First-principles data

Mg₂Cd₃Se₂Te₃ [I-4m2, tetragonal] was studied in r2SCAN+D4, where its cell volume per atom equals 31.6 A^3/atom.
Te₂Se [R3m, rhombohedral] was studied in vdW-DF-C09, where its cell volume per atom equals 30.8 A^3/atom.
Within r²SCAN, Y₄In₂O₉ [Cm, monoclinic] is found to have a cell volume per atom of 13.3 A^3/atom.
Within HSE, CdInAsS [R3m, rhombohedral] is found to have a cell volume per atom of 27.1 A^3/atom.
Within GGA-PBEsol, Cu2Zn3 [Fdd2] is found to have a cell volume per atom of 12.6 A^3/atom.
Within PET-OMAD-S (machine-learned potential), Zr2WVC4 [R3m] is found to have a cell volume per atom of 11.0 A^3/atom.
Within MACE-MPA-0 (machine-learned potential), BaMn₃As₃ [P6₃/m, hexagonal] is found to have a cell volume per atom of 20.4 A^3/atom.
Sc₃Pt₂Al [Immm, orthorhombic] was studied in MACE-MPA-0 (machine-learned potential), where its cell volume per atom equals 19.2 A^3/atom.
Within SevenNet-0+D3(BJ) (machine-learned potential), β-magnesium diphosphate [C2/m, monoclinic] is found to have a cell volume per atom of 10.7 A^3/atom. In the lab, it shows a volume of 10.69 Å³/atom (diffraction).
Within r2SCAN+D3(BJ), LaIrAl₃ [I4mm, tetragonal] is found to have a cell volume per atom of 19.8 A^3/atom.
Within r²SCAN, In₃Al₂P₅ [I-4m2, tetragonal] is found to have a cell volume per atom of 23.5 A^3/atom.
Within HSE, elpasolite K₂NaCrF₆ is found to have a cell volume per atom of 14.4 A^3/atom. Measurements on it find a volume of 14.17 Å³/atom (293 K, diffraction).